SrGe2B2O8 (Pnma): theory against experiment

Volume: lab: 11.79 Å³/atom (293 K, diffraction) | calculated: DFT-r2SCAN 11.84 Å³/atom